At the optB88-vdW level, a (0001) film of Fe (about 10 Å thick, with Ru for the outermost Fe) shows a net spin moment of 0.11 μB/atom.
At the PBE+D3(BJ) level, an isolated sheet of MoReS<sub>2</sub>Se<sub>2</sub> in Cm (1 ML) shows a mean density of states in a window of roughly ±0.2 eV centred on E<sub>F</sub> of 0.482 states/eV per atom.
At the PBEsol+D3(BJ) level, a neutral Al-on-Sb antisite (site 2 of 3) in Ga3AlAsSb3 in R3m (32-atom cell, from the pure elements) (remark: doubtful: it includes the strain energy of another functional's geometry) shows an energy of formation of 1.39 eV.
In experiments on NiZn (P4/mmm), the volume is 12.19 Å³/atom (diffraction). According to PBE, beta1-NiZn has a cell volume per atom of 12.0 Å³/atom.
At the LDA level, Pb<sub>4</sub>SeSnTe<sub>4</sub> in Imm2 shows a calculated E<sub>g</sub> of 0.37 eV.
According to SevenNet-l3i5 (machine-learned potential), F<sub>4</sub>MgZn in Cmmm has a Hill-averaged shear modulus G<sub>H</sub> of 40.32 GPa and a VRH-averaged elastic modulus E of 105.9 GPa.
Experimentally, MgO (Fm-3m) has an ionisation energy of 9.1 eV (UPS). At the vdW-DF-cx level, a (001) slab of periclase (magnesium oxide) (6.3-Å-thick slab) shows a VBM depth below vacuum of 5.07 eV.
At the PBE+D3 level, Cd<sub>4</sub>MgSSe<sub>4</sub> in Imm2 shows an effective mass of electrons of 0.11 m0.
At the LDA level, MnReS4 in P-1 shows a calculated E<sub>g</sub> of 0.61 eV.
According to PBE, a (10-10) slab of NiAs-type manganese antimonide in P6<sub>3</sub>/mmc (10.6-Å-thick slab) has a mean nearest-neighbour distance of 2.718 angstrom, a z<sub>max</sub> − z<sub>min</sub> of the slab's atomic positions of 9.440 angstrom and a separation of the closest pair of atoms of 2.698 angstrom.
According to LDA, a (10-10) slab of NiAs-type chromium antimonide (13.7-Å-thick slab) has a net spin moment of 1.41 μB/atom.
According to LDA, P substituting for Si in Ge2Si in P21/m (1 in 8) (remark: doubtful) has a ΔE<sub>sub</sub> of 0.22 eV.
According to MACE-MPA-0+D3(BJ) (machine-learned potential), an isolated sheet of AgI<sub>4</sub>In in P2/m (2-layer-thick film) has a cleaving energy of 0.26 J/m².
At the EAM (force field) level, a (11-20) slab of Mo<sub>2</sub>W in P-3m1 (6.7-Å-thick slab) shows a surface energy per unit area of 2.31 J/m².
According to r²SCAN, a (001) slab of high-temperature clinoenstatite (magnesium metasilicate) (4.9-Å-thick slab) has a mean nearest-neighbour distance of 1.690 angstrom, a z<sub>max</sub> − z<sub>min</sub> of the slab's atomic positions of 3.643 angstrom and a separation of the closest pair of atoms of 1.595 angstrom.
At the r²SCAN level, a (100) slab of Hf<sub>3</sub>N<sub>6</sub>Nb<sub>2</sub>Ti in C2/m (6.7-Å-thick slab) shows a mean density of states in a window of roughly ±0.2 eV centred on E<sub>F</sub> of 0.376 states/eV per atom.
According to r2SCAN+D3(BJ), an isolated sheet of tolbachite (copper(II) chloride) (1 ML) has an E<sub>vac</sub> − E<sub>CBM</sub> of 6.29 eV.
At the PBE level, BaO<sub>6</sub>RuSrTi in P4mm shows a formation enthalpy of -2.46 eV per atom.
At the PET-OMAD-S (machine-learned potential) level, the (111) surface of AuCu3-type YSn3 in Pm-3m (8.1 Å film) shows a surface energy per unit area of 0.48 J/m².
At the PW91 level, the (11-20) surface of NaHFCl in R3m (8.1 Å film) shows an E<sub>vac</sub> − E<sub>CBM</sub> of 2.02 eV.
At the PBE+rVV10L level, a (001) slab of MgO<sub>5</sub>Zr<sub>2</sub> in Cmcm (5.2-Å-thick slab) (remark: doubtful: it includes the strain energy of another functional's geometry) shows a surface energy per unit area of 1.65 J/m².
At the MACE-MPA-0 (machine-learned potential) level, a (11-20) slab of C<sub>2</sub>WZr in P-6m2 (6.2-Å-thick slab) shows a surface energy per unit area of 2.85 J/m².
At the PBEsol level, the neutral aluminum vacancy (site 2 of 2) in AlInN<sub>2</sub> in P3m1 (supercell size: 32 atoms) (remark: doubtful: the moment doesn't fit the electron count, so bands are partly filled on this k-mesh) shows a net spin magnetisation per cell of 2.438 Bohr magnetons and a highest spin moment of any atom of 0.418 Bohr magnetons.
At the LDA level, phosphorus-site silicon in palladium diphosphide in C2/c (12.5% Si-doped) shows a calculated energy gap between occupied and unoccupied states of 0.000 eV.